Calculated properties

In the lab, Cd (P63/mmc) shows a longitudinal speed of sound of 2.78 km/s (bulk (plate) velocity), a transverse speed of sound of 1500 m/s (from measured elastic properties) and a Debye temperature of 168 K (calorimetric, heat capacity Debye fit). Calculations on hcp Cd (P63/mmc) with DFT (LDA) yield a longitudinal sound velocity of 3.34 km/s, a shear sound velocity of 1.70 km/s and a Debye temperature θ$_D$ of 205 K.

Calculations on Ba3 Cs2 O14 P4 (P2$_1$2$_1$2$_1$, orthorhombic) (with r2SCAN cell and atomic positions) with G0W0 and the Bethe-Salpeter equation, for the lowest exciton, which may be dark or indirect yield a computed E$_g$ (optical) of 7.24 eV.

In experiments on Ta5Ge3 (I4/mcm), a = 6.6, c = 12.01 Å (α, tetragonal). Calculations on Ta5Ge3 (I4/mcm) with r2SCAN+D3 yield a lattice parameter along the a axis of 6.601 angstrom and a c-axis length of 11.967 angstrom.

Calculations on cubic antiperovskite MgNi$_3$C with PBE0 yield a net magnetic moment μ of 0.1 μB per atom.

Measurements on Li2 O3 Si1 (Cmc21) find a volume of 9.84 Å³/atom (diffraction). Calculations on Li2 O3 Si1 (Cmc2$_1$, orthorhombic) with DFT-r2SCAN yield a V/N of 10 Å³/atom.

When I1 K1 O4 (I41/a) is measured, the refractive index is 1.6205 (tetragonal, at 589 nm). Calculations on I1 K1 O4 (I4$_1$/a, tetragonal) with DFT-r2SCAN (remark: of the electrons alone, at long wavelengths) yield a refractive index of 1.63 and a linear birefringence of 0.0321.

Calculations on Na1 S2 Yb1 (R-3m, rhombohedral) with BLYP yield an Yb spin magnetic moment m$_s$ of 0.51 μB.

Experimentally, N1 Ti1 (Fm-3m) has a bulk modulus of 270 GPa (polycrystal, 298 K). With r2SCANh, we obtain for N1 Ti1 a bulk modulus K of 309 GPa.

In the lab, Cs2NaFeCl6 (Fm-3m) shows a = 10.34 Å (295 K, powder X-ray diffraction). With DFT-r2SCAN, we obtain for cubic Cs$_2$NaFeCl$_6$ a lattice parameter along the a axis of 10.363 angstrom.

As measured, Ga1 Li1 Se2 (Pna21) has a = 6.832, b = 8.237, c = 6.535 Å (diffraction, on the paper's own axes). With SCAN, we obtain for Ga1 Li1 Se2 (Pna2$_1$, orthorhombic) a lattice parameter along the a axis of 6.867 angstrom, a unit-cell edge length b of 8.242 angstrom and a c-axis length of 6.586 angstrom.

Experiment gives C2 Ca1 K2 O6 (R-3m) a = 5.38, c = 18.12 Å (X-ray diffraction). With BEEF-vdW, we obtain for C2 Ca1 K2 O6 (R-3m, rhombohedral) a lattice parameter along the a axis of 5.473 angstrom and a c-axis length of 18.662 angstrom.

When NaB3O5 (P21/c) is measured, the formation enthalpy is -2299.1 kJ/mol, or -2.6476 eV/atom (monoclinic, 298 K). Calculations on NaB3O5 (P21/c) with r2SCAN+rVV10 yield a ΔH$_f$ of -2.6 eV atom⁻¹.

In experiments on CaMg(CO3)2 (R-3), the bulk modulus is 94.9 GPa (dolomite, isotropic polycrystal average). With r2SCANh, we obtain for dolomite CaMg(CO$_3$)$_2$ a bulk modulus K of 101 GPa.

In experiments on B3 Cd4 Gd1 O10 (Cm), the volume is 12.04 Å³/atom (293 K, diffraction). Calculations on B3 Cd4 Gd1 O10 (Cm, monoclinic) with DFT (LDA) yield a V/N of 11 Å³/atom.

When Ca3Al2Si3O12 (Ia-3d) is measured, the formation enthalpy is -6624.9 kJ/mol (grossular, 298 K). With BLYP, we obtain for grossular garnet Ca$_3$Al$_2$Si$_3$O$_{12}$ a ΔH$_f$ of -3.1 eV atom⁻¹.

Experiment gives LiGaS2 (Pna21) a band gap of 4.15 eV. With r2SCANh, we obtain for LiGaS2 (Pna21) a computed energy gap of 4.3 eV.